Computed values

Compound	Space group	Functional	ΔHf [eV/atom]	expt.
Tm2Ir5B4	Fmmm	DFT-r2SCAN	-0.83	-
MgGa2Se4	Pc	r2SCAN+D3	-0.93	-
BaICl	Pnma	r2SCAN+rVV10	-2.62	-
Li3CaMnN3	R-3	r2SCAN+rVV10	-0.84	-
Mg2Cu	I4/mcm	DFT-r2SCAN	-0.09	Mg2Cu (Fddd): formation enthalpy = -28.65 kJ/mol (calorimetry)
Fe2Cr3O12	Pbcn	r2SCAN+U	-1.63	-
Zr5Sn4	P63/mcm	DFT-r2SCAN	-0.65	-
BaTiO3	C2221	r2SCAN+rVV10	-3.45	BaTiO3 (P4mm): formation enthalpy = -397.6 kcal/mol (298 K)
SrNi3P3	Pm-3n	DFT-r2SCAN	-0.68	-
Sc6NiSi3	Amm2	DFT-PBE	-0.65	-
NbOsSb	F-43m	DFT-PBE	-0.25	-
Co2ClF5	C2	r2SCAN+U	-1.83	-